compound	symmetry	case	theory	remark	result	observed
AlB2-type NbB$_{2}$	P6/mmm	+1.5% uniaxial strain along [1-100]	DFT-PBEsol	-	calculated band gap 0.00 eV	unstrained NbB2 (AlB2 type, P6/mmm): band gap 0 eV (a metal, no gap)
HfZrBr3Cl3	P31m	-	DFT (LDA)	-	volume 25.9 Å³ per atom	-
orthorhombic Ta$_{2}$NbC$_{3}$	Pmc2$_{1}$	on the lattice of Ta2NbN3	DFT-PBE	-	density of states within about 0.4 eV of the Fermi level 0.477 states/eV per atom	-
orthorhombic MnHg$_{2}$Ga$_{2}$	Fmmm	-	DFT-PBEsol	not the ground state	lattice constant a 5.901 Å; lattice constant b 7.552 Å; lattice constant c 8.870 Å; density 10.01 g/cm³; mean distance to the nearest neighbour 2.503 Å; shortest distance from Hg to its first shell of neighbours 2.663 Å	-
orthorhombic Hf$_{3}$Nb$_{5}$N$_{8}$	Fmm2	-1.5% biaxial strain in the (001) plane	DFT-PBEsol	doubtful: the average over energy may be far from the value at the Fermi level itself, and can even change the other way	density of states within about 0.4 eV of the Fermi level 0.328 states/eV per atom	-
monoclinic SnGe$_{2}$O$_{6}$	C2/c	-0.5% biaxial strain in the (001) plane	rigid-ion Morse (force field)	-	energy relative to the unstrained cell 0.430 meV/atom; mean in-plane stress, positive in tension -0.997 GPa	-
hexagonal AlVC$_{2}$	P6$_{3}$mc	-	optB88-vdW	-	energy of formation -0.07 eV per atom	-
tetragonal ZnSn$_{3}$O$_{4}$	P4mm	at 3 GPa	HSE06@PBE	-	calculated band gap 0.81 eV	-
tetragonal ordered Ba0.5Sr0.5HfO3	P4/mmm	-	hybrid DFT (HSE06)	-	calculated band gap 5.21 eV	-
cubic CaF$_{2}$	-	-2.4% biaxial strain in the (001) plane	GW (G0W0@PBE)	-	calculated band gap 10.71 eV	unstrained CaF2 (Fm-3m): band gap 12.0 eV (approximate value)
MoP	P63/mmc	-	DFT-PBEsol	without LO-TO splitting	top optical phonon 462 cm⁻¹	MoP (P-6m2): highest zone-centre phonon 409 cm⁻¹ (single crystal, Raman at room temperature)
trigonal MgAl$_{2}$SiO$_{6}$	P$\bar{3}$m1	-1.5% biaxial strain in the (0001) plane	PBEsol+D3(BJ)	-	volume 9.5 Å³ per atom	-
monoclinic CoZnO$_{2}$	Cm	-3% biaxial strain in the (001) plane, other dimensions held	DFT-PBEsol	-	mean distance to the nearest neighbour 1.911 Å; shortest distance from O to its first shell of neighbours 1.888 Å; longest distance from O to its first shell of neighbours 2.012 Å	-
AlN	-	-	DFT-PBEsol	-	bulk modulus 202 GPa	bulk modulus 200 GPa (polycrystal, ultrasonic)
BiVSe4	P-6m2	+0.5% biaxial strain in the (0001) plane	PBE+D3(BJ)	-	volume 23.1 Å³ per atom	-
BiBr$_{3}$	-	sheet	DFT-PBE	-	lowest optical phonon at the zone centre (negative if imaginary) 30.13 cm⁻¹	-